Calculated properties

formula	space group	case	theory	remark	result	expt.
ScPt$_{2}$Si	Cmcm	-	r2SCAN	-	root-mean-square displacement of Sc along one axis at 0 K 0.045 angstrom; root-mean-square displacement of Pt along one axis at 0 K 0.031 angstrom; root-mean-square displacement of Si along one axis at 0 K 0.045 angstrom	-
Zn2In2S5	R3m	-	r2SCAN+rVV10	-	calculated smallest valence-to-conduction band separation at the same k-point 0.37 eV	band gap = 2.5 eV (IIIa, 300 K, direct, E perpendicular to c, reflection)
SrCuF$_{5}$	C2/c	-	r2SCAN and HSE06	-	centre of the most intense infrared absorption band 559 cm^-1; intensity of the strongest IR band 488 km/mol; combined IR intensity of all vibrational modes 1955 km/mol; highest longitudinal-optic (LO) polar mode frequency 639 cm^-1	-
ramsdellite titanium dioxide	Pnma	-	r2SCAN	-	atomic volume 11.3 Å³/atom	volume = 11.43 Å³/atom (diffraction)
Sr$_{3}$BiAlO$_{6}$	P2$_{1}$/c	at 300 kelvin	r2SCAN	-	κ$_{ph}$ 3.4 W/m·K; κ$_{L}$ (isotopically pure) 3.4 W/m·K; lattice thermal conductivity at a crystallite size of 100 nm 2.5 W/m·K; lattice component of thermal diffusivity 1.5 mm²/s; C$_{V}$ per unit volume 2.30 MJ/(m³ K); heat-capacity-weighted relative anharmonic linewidth (% of phonon frequency) 2.5	-
ScMoF$_{6}$	Fm$\bar{3}$m	-	r2SCAN+U and HSE06	has imaginary modes	high-frequency dielectric constant 2.18; refractive index 1.48; refractive index anisotropy (Δn) 0.000; electronic zero-frequency reflectivity R(0) 0.037; electronic polarizability α$_{e}$ 9.08 Å³ per formula unit; highest longitudinal-optic (LO) polar mode frequency 670 cm^-1	-
CuAlTeS	Cc	-	r2SCAN	-	largest linear electro-optic coefficient 2.31 pm/V; maximum electro-optic figure of merit n³r 47.6 pm/V; maximum n³r/ε with ε along the applied field 4.88 pm/V	-
La$_{2}$AuAs$_{2}$O	C2/m	-	r2SCAN with spin–orbit coupling	The undoped crystal's own electrons and holes change the coefficient by 10 μV/K or more up to 10¹⁹ per cm³ at 300 K, up to 10²⁰ at 600 K and up to 10²⁰ at 900 K, and the second set's often at heavier doping and lower temperature too. Those values, of which some even have their sign reversed, hang on the gap, and on giving electrons and holes the same relaxation time. r2SCAN usually makes a gap too narrow. HSE06 gives these bands a gap of 0.27 eV	largest principal value of the undoped σ/τ tensor at 300 K 0.44 ×10¹⁸ per Ω m s; largest principal value of the undoped σ/τ tensor at 600 K 3.0 ×10¹⁸ per Ω m s; largest principal value of the undoped σ/τ tensor at 900 K 7.1 ×10¹⁸ per Ω m s; electrical conductivity divided by relaxation time (undoped, second-best conducting axis, 300 K) 0.26 ×10¹⁸ per Ω m s; electrical conductivity divided by relaxation time (undoped, second-best conducting axis, 600 K) 2.6 ×10¹⁸ per Ω m s; electrical conductivity divided by relaxation time (undoped, second-best conducting axis, 900 K) 6.6 ×10¹⁸ per Ω m s	-
Pb$_{2}$AuI$_{7}$	P$\bar{1}$	-	r2SCAN with spin–orbit coupling	The undoped crystal's own electrons and holes change the coefficient by 10 μV/K or more up to 10¹⁸ per cm³ at 600 K and up to 10¹⁹ at 900 K, and the second set's often at heavier doping and lower temperature too. Those values, of which some even have their sign reversed, hang on the gap, and on giving electrons and holes the same relaxation time. r2SCAN usually makes a gap too narrow. HSE06 gives these bands a gap of 1.29 eV	S (undoped, 600 K) -437 μV K⁻¹; S (undoped, 900 K) -308 μV K⁻¹	-
Ba$_{2}$IrCu	R3m	-	r2SCAN	-	plasma frequency along the a axis 1.8 eV; c-axis plasma frequency 2.6 eV	-
Sr$_{2}$ZnBiSb	Cmc2$_{1}$	at 300 kelvin	r2SCAN+rVV10	-	phonon thermal conductivity in the a direction inside one 100 nm grain 1.1 W/m·K; κ$_{L}$ along b in a single 100 nm grain 0.66 W/m·K; intragrain lattice thermal conductivity along c for a grain size of 100 nm 0.82 W/m·K	-
Sr$_{3}$Ca$_{3}$As$_{4}$P$_{2}$	P$\bar{6}$2m	holes	HSE06 with spin–orbit coupling	-	(PF/τ)_max (300 K) 4.0 ×10¹⁰ W/(m K² s); (PF/τ)_max (600 K) 13 ×10¹⁰ W/(m K² s); (PF/τ)_max (900 K) 23 ×10¹⁰ W/(m K² s)	-